Computed values

Compound	Symmetry	System	measured	Method	Remark	Result
WGe2 (tungsten digermanide)	I4/mmm, no. 139	-	-	r²SCAN	-	cell volume per atom 15.1 A^3/atom
Ba3Sc4O9	R-3, no. 148	-	-	r²SCAN	-	static dielectric constant ε0 25.5
LaCo4Al3	R-3m, no. 166	-	-	optB88-vdW	-	N(E) within ~0.2 eV of EF 0.743 states/eV per atom
Ga7Sb5As2	R3m, no. 160	at a pressure of 4 GPa	-	HSE06	-	theoretical minimum direct band gap 0.338 eV
In2AlP2Bi	P-3m1, no. 164	-	-	PET-MAD-S 1.6 (machine-learned potential)	without LO-TO splitting	highest Γ-point phonon frequency 275 cm-1
orthorhombic copper germanate	-	-	highest zone-centre phonon = 880 cm⁻¹ (orthorhombic, powder, 300 K, FT-Raman spectroscopy)	MACE-MPA-0+D3(BJ) (machine-learned potential)	not the ground state; without LO-TO splitting	highest Γ-point phonon frequency 707 cm-1
LuAt3	Cmcm, no. 63	in the LaAt3 lattice	-	PET-MAD-S 1.6+D3(BJ) (machine-learned potential)	-	lowest Γ-point phonon frequency excluding acoustic modes (imaginary reported as negative) 14.14 cm-1
bromellite (beryllium oxide)	-	(10-10)-plane biaxial strain: +2%	unstrained BeO (P63mc): volume = 6.90 Å³/atom (diffraction)	PBEsol	-	cell volume per atom 7.1 A^3/atom